Simulation summary

Crystal	Symmetry	Case	Theory	Average volume per atom [Å³ per atom]	measured
BaZn2Sn2	P4/nmm	-	DFT-PBEsol	24.8	volume = 24.92 Å³/atom (diffraction)
tetragonal ZnMg2O3	I4/mmm	+0.75% equibiaxial strain in (001)	SevenNet-0 (machine-learned potential)	9.9	-
triclinic Mn2K3F9	P1	-	PBE+U	16.7	-
tetragonal Sn2Ni3Ag3	P-4m2	-	MACE-MPA-0 (machine-learned potential)	15.9	-
trigonal ordered Si2.5Ge0.5C2	P3m1	at p = 8 GPa	DFT-PBEsol	11.4	-
LuLaIr6B4	P6/mmm	-	DFT-PBE	13.8	-
tetragonal Zr2LaNaO6	P4/mmm	-	SevenNet-l3i5 (machine-learned potential)	14.4	-
zinc-blende InP	-	-2% [111] uniaxial strain	PBE+D3(BJ)	25.5	unstrained InP (F-43m): volume = 25.27 Å³/atom (diffraction)
Cr3Si	Pm-3n	-	SevenNet-0 (machine-learned potential)	11.5	volume = 11.81 Å³/atom (diffraction)
monoclinic SbFeO2F2	C2/c	at p = 2 GPa	DFT-PBEsol	12.7	SbFeO2F2 (C2/c) at ambient pressure: volume = 13.15 Å³/atom (293 K, diffraction)
orthorhombic ZnSiO3	Ibam	-	MACE-MPA-0 (machine-learned potential)	14.5	ZnSiO3 (C2/c): volume = 11.05 Å³/atom (diffraction)
rhombohedral MoReNa2O6	R-3	-	vdW-DF-cx	11.5	-